Simulation summary

1. Ca<sub>3</sub>Au<sub>2</sub>Si<sub>4</sub> (space group C2/m, #12): r2SCAN meta-GGA shear modulus 40.3 GPa, Young's modulus 102 GPa, Poisson ratio 0.27, density 5.36 g/cm³, hydrostatic bulk modulus 68.1 GPa, universal anisotropy index 0.66
2. La<sub>12</sub>Ni<sub>6</sub>Ge (space group Im-3, #204): r2SCAN meta-GGA states at the Fermi level per eV per atom of its element (La 5d) 1.11, states at the Fermi level per eV per atom of its element (La 4f) 0.12, states at the Fermi level per eV per atom of its element (Ni 3d) 0.28, states at the Fermi level per eV per atom of its element (Ge 4s) 0.050, states at the Fermi level per eV per atom of its element (Ge 4p) 0.43
3. YRhCuGe<sub>2</sub> (space group I-4m2, #119): r2SCAN meta-GGA permittivity at 633 nm (ε1) -0.19, permittivity at 633 nm (ε2) 9.4
4. K<sub>2</sub>PaTeO<sub>6</sub> (space group P4mm, #99): r2SCAN meta-GGA daylight through a 10 nm film 90 %, width of hyperbolic range 0.71 eV, mean interband ε2 from 800 to 2500 nm 0.00
5. BaRh<sub>2</sub>Si (space group Pmmn, #59): r2SCAN meta-GGA interband ε2 (0.5 eV) 30, interband ε2 (0.75 eV) 30, interband ε2 (1 eV) 30, interband ε2 (1.25 eV) 25, interband ε2 (1.5 eV) 17, interband ε2 (2 eV) 18
6. KCO<sub>2</sub>N<sub>3</sub> (space group P2<sub>1</sub>/c, #14): r2SCAN meta-GGA electron mass (at 19° from the normal to the ab plane) 3.5 m_e, electron mass (at 19° from a) 7.4 m_e, electron mass (along b) 20 m_e
7. Sm3RuO7 (space group Amm2): r2SCAN meta-GGA net moment without 4f moments 0.00 μB per formula unit
8. Ba4Sr5Ca3 (space group P-1): r2SCAN meta-GGA magnetisation 0.005 T, spin polarisation at Fermi level -9 %
9. yttrium(III) selenite (space group P6<sub>3</sub>/m, #176): r2SCAN meta-GGA bulk over shear modulus 1.94, longitudinal sound speed 2.35 km/s, transverse sound speed 1.30 km/s, mean sound speed 1.45 km/s, Debye temperature 163 K, minimum lattice thermal conductivity 0.39 W/(m K)
10. Ti<sub>4</sub>MoAu<sub>3</sub> (space group P4/mmm, #123): r2SCAN meta-GGA resistivity times mean free path along worst axis 18.7 ×10⁻¹⁶ Ω m², spin polarisation of current -27 %
11. SrCeCuSeS2 (space group Cmcm): r2SCAN meta-GGA mean Bader charge (Sr) 1.55 e, mean Bader charge (Ce) 1.82 e, mean Bader charge (Cu) 0.34 e, mean Bader charge (Se) -1.19 e, mean Bader charge (S) -1.27 e
12. Sr3GeO5 (space group P-43m): r2SCAN meta-GGA distance to the next valence band 0.00 eV
13. CsKMoF<sub>6</sub> (space group P-31c, #163): r2SCAN+U field gradient Vzz (F) 7.53 ×10²¹ V/m², field gradient's asymmetry (F) 0.45
14. MgPd<sub>4</sub>Zn<sub>2</sub>Ge (space group P4/mmm, #123): r2SCAN meta-GGA unscreened plasma energy of free electrons 6.71 eV, least unscreened plasma energy over polarisations 6.39 eV, lowest plasmon 16.11 eV, plasmonic quality −ε1/ε2 at 633 nm 1.1, sunlight absorbed by an opaque piece 29 %, daylight through a 10 nm film 48 %
15. TlSCN (space group Pbcm): r2SCAN meta-GGA hole mass (along b) 0.57 m_e, hole mass (along a) 0.75 m_e, hole mass (along c) 0.95 m_e
16. Sr3Ir4Ge4 (space group I-43m): r2SCAN meta-GGA colour CIELAB (L*) 70, colour CIELAB (a*) -5, colour CIELAB (b*) 7, colour CIELAB (C*) 8
17. Sc2Mo3Si4 (space group Pnma): r2SCAN meta-GGA bulk modulus 178 GPa
18. C8H2ClIN2S2Se2 (space group Pc): r2SCAN+rVV10 shifted to the HSE06 gap refractive index at 589 nm (along b) 2.15, refractive index at 589 nm (at 17° from a) 2.33, refractive index at 589 nm (at 27° from c) 2.87
19. Rb2LiCuCl4 (space group Fddd): r2SCAN+rVV10 hole mass (along c) 3.7 m_e, hole mass (along a) 7.1 m_e, hole mass (along b) 14 m_e
20. Tl<sub>4</sub>La<sub>3</sub>PuS<sub>8</sub> (space group R-3m, #166): r2SCAN+rVV10 calculated band gap 0.94 eV
21. Al<sub>4</sub>GeS<sub>7</sub> (space group Pmn2<sub>1</sub>, #31): HSE06 hybrid DFT calculated band gap 3.65 eV
22. titanium (space group P6<sub>3</sub>/mmc, #194): r2SCAN meta-GGA resistivity times mean free path along worst axis 10.0 ×10⁻¹⁶ Ω m², spin polarisation of current 1 %
23. zinc-blende BeS (space group F-43m): r2SCAN shifted to the HSE06 gap refractive index at long wavelengths 2.22, electronic permittivity 4.92, refractive index at 589 nm 2.27, Abbe number 33, onset of direct absorption at 1 per μm 6.79 eV, calculated onset above band gap 2.71 eV
24. silver chromium thiophosphate (space group P2/c, #13): HSE06 hybrid DFT calculated least direct gap 2.33 eV; vs experimental value: optical gap = 1.32 eV (300 K, absorption onset from transmission and reflection)